Simulation summary

PBE run on W3Fe (R-3m) finished: electronic density of states near the Fermi level (within about 0.2 eV) = 0.773 states/eV per atom, average Fermi velocity = 4.576 10⁵ m/s, spin polarization ratio near the Fermi energy = 29.94 %, largest on-site spin moment = 2.203 μB
revTPSS run on VNbO4 (Cmmm) finished: electronic density of states near the Fermi level (within about 0.2 eV) = 0.432 states/eV per atom, spin polarization ratio near the Fermi energy = 79.64 %, largest on-site spin moment = 1.577 μB
r2SCAN run on TiN (Fm-3m), on the lattice of ZrN finished: electronic density of states near the Fermi level (within about 0.2 eV) = 0.591 states/eV per atom, average Fermi velocity = 5.442 10⁵ m/s, shear modulus (VRH average) = 82.87 GPa, polycrystalline Young's modulus (Hill) = 188.5 GPa, C11 = 139.9 GPa, C12 = 60.10 GPa; vs lab value: unstrained TiN (NaCl type, Fm-3m): Young's modulus 390 GPa; unstrained TiN (cubic, Fm-3m): shear modulus 192 GPa
r2SCAN run on Co2NiSi6 (I4/mmm), -2% uniaxial deformation along [110] finished: electronic density of states near the Fermi level (within about 0.2 eV) = 0.238 states/eV per atom
r²SCAN+D3(BJ) run on CdSnSSe (Amm2), under an applied pressure of 6 GPa finished: electronic density of states near the Fermi level (within about 0.2 eV) = 0.185 states/eV per atom, average Fermi velocity = 4.990 10⁵ m/s
r2SCAN run on CoNiGeSi (Pm) finished: electronic density of states near the Fermi level (within about 0.2 eV) = 0.304 states/eV per atom
r²SCAN+D3(BJ) run on InBPAs (Pmm2) (remark: doubtful) finished: electronic density of states near the Fermi level (within about 0.2 eV) = 0.039 states/eV per atom
PBE+D3(BJ) run on NbWSe4 (P-6m2), (0001)-plane biaxial strain: +3.6%, cell clamped out of plane finished: electronic density of states near the Fermi level (within about 0.2 eV) = 0.492 states/eV per atom, strain energy per atom = 32.67 meV atom⁻¹, average in-plane stress (tensile positive) = 6.814 GPa
PBEsol run on hcp Y (P6_3/mmc) finished: electronic density of states near the Fermi level (within about 0.2 eV) = 1.943 states/eV per atom, average Fermi velocity = 2.651 10⁵ m/s
PBE run on ScTe (Fm-3m) finished: electronic density of states near the Fermi level (within about 0.2 eV) = 0.724 states/eV per atom, average Fermi velocity = 5.757 10⁵ m/s
WC run on Sc2TaBiN4 (P-6m2) finished: electronic density of states near the Fermi level (within about 0.2 eV) = 0.274 states/eV per atom
rSCAN run on MoPt (Pmma) finished: electronic density of states near the Fermi level (within about 0.2 eV) = 0.653 states/eV per atom, average Fermi velocity = 4.072 10⁵ m/s
r2SCAN run on ordered Hf0.6Zr0.2Ti0.2N (Imm2), (001) plane strained biaxially by -0.75% finished: electronic density of states near the Fermi level (within about 0.2 eV) = 0.318 states/eV per atom, strain energy per atom = 2.287 meV atom⁻¹, average in-plane stress (tensile positive) = -4.282 GPa
PBE run on WVO4 (I-4m2), started as I-4m2 finished: electronic density of states near the Fermi level (within about 0.2 eV) = 0.514 states/eV per atom, spin polarization ratio near the Fermi energy = 77.40 %, largest on-site spin moment = 2.020 μB
PBEsol run on TaMoN (I-4m2) (remark: doubtful) finished: electronic density of states near the Fermi level (within about 0.2 eV) = 0.292 states/eV per atom
PBEsol run on PbCuPF (P4/mmm) finished: electronic density of states near the Fermi level (within about 0.2 eV) = 0.197 states/eV per atom, average Fermi velocity = 10.47 10⁵ m/s
PBE+D3(BJ) run on BiNbTe4 (P-6m2) finished: electronic density of states near the Fermi level (within about 0.2 eV) = 0.859 states/eV per atom
RPBE run on LiPb (Fd-3m), lattice fixed to that of LiIn finished: electronic density of states near the Fermi level (within about 0.2 eV) = 0.342 states/eV per atom, average Fermi velocity = 7.406 10⁵ m/s
PW91 run on AlB2-type NbB2 (P6/mmm) finished: electronic density of states near the Fermi level (within about 0.2 eV) = 0.339 states/eV per atom, average Fermi velocity = 8.238 10⁵ m/s
PBE+SOC run on ordered Ge0.75Sn0.25 (P-4m2) (remark: doubtful) finished: electronic density of states near the Fermi level (within about 0.2 eV) = 0.041 states/eV per atom
SCAN run on Hf5CAs4 (R-3m) finished: electronic density of states near the Fermi level (within about 0.2 eV) = 0.358 states/eV per atom
r2SCAN run on ZrSnSe4, 2D form, biaxial strain ε∥ = +1.6% finished: electronic density of states near the Fermi level (within about 0.2 eV) = 0.140 states/eV per atom
r2SCAN run on HfZrNbN3 (I4mm), (001) plane strained biaxially by +2% finished: electronic density of states near the Fermi level (within about 0.2 eV) = 0.362 states/eV per atom, strain energy per atom = 18.24 meV atom⁻¹, average in-plane stress (tensile positive) = 12.34 GPa
PW91 run on Sn4SiGe3 (Cm), +3% biaxial strain in the (001) plane finished: electronic density of states near the Fermi level (within about 0.2 eV) = 0.132 states/eV per atom, strain energy per atom = 14.05 meV atom⁻¹, average in-plane stress (tensile positive) = 2.420 GPa
r2SCAN run on Ti2PtPdSi4 (Pm) finished: electronic density of states near the Fermi level (within about 0.2 eV) = 0.380 states/eV per atom
PBEsol run on D022 TiAl3 (I4/mmm) finished: electronic density of states near the Fermi level (within about 0.2 eV) = 0.436 states/eV per atom, shear modulus (VRH average) = 92.10 GPa, polycrystalline Young's modulus (Hill) = 216.7 GPa, C11 = 201.7 GPa, C12 = 89.21 GPa, C13 = 48.91 GPa; vs lab value: shear modulus 93 GPa (tI8, polycrystal, average of single-crystal constants), Young's modulus 216 GPa (DO_22, 298 K), C11 217.7 GPa (tetragonal, single crystal), C12 57.7 GPa (tetragonal, single crystal), C13 45.5 GPa (tetragonal, single crystal)
r2SCAN run on W3Re (P2/m) finished: electronic density of states near the Fermi level (within about 0.2 eV) = 0.644 states/eV per atom, average Fermi velocity = 6.454 10⁵ m/s
PBEsol run on Pr2CuO4 (I4/mmm), under +1.2% shear between [100] and [001] finished: electronic density of states near the Fermi level (within about 0.2 eV) = 1.935 states/eV per atom, spin polarization ratio near the Fermi energy = 96.32 %, largest on-site spin moment = 1.687 μB, strain energy per atom = 0.235 meV atom⁻¹, shear stress σs = 0.473 GPa; vs lab value: unstrained Pr2CuO4 (I4/mmm): ordered moment 0.45 μB (single crystal, for Cu, 20 K, single-crystal neutron diffraction)
PBE run on LaLi2In (Fm-3m), at 0.5 GPa finished: electronic density of states near the Fermi level (within about 0.2 eV) = 0.290 states/eV per atom, average Fermi velocity = 3.729 10⁵ m/s
PBE run on B2 MgSc (Pm-3m), -1.6% uniaxial strain along [110] finished: electronic density of states near the Fermi level (within about 0.2 eV) = 1.241 states/eV per atom, average Fermi velocity = 3.105 10⁵ m/s, strain energy per atom = 1.228 meV atom⁻¹, σ_uniaxial (tensile > 0) = -1.055 GPa
LDA run on ordered In0.75Ga0.25Te0.75Se0.25 (Immm), uniaxial strain ∥ [100]: +2.4%, transverse dimensions constant finished: electronic density of states near the Fermi level (within about 0.2 eV) = 0.435 states/eV per atom
PBE+D3(BJ) run on TiSSe (P-3m1) finished: electronic density of states near the Fermi level (within about 0.2 eV) = 0.275 states/eV per atom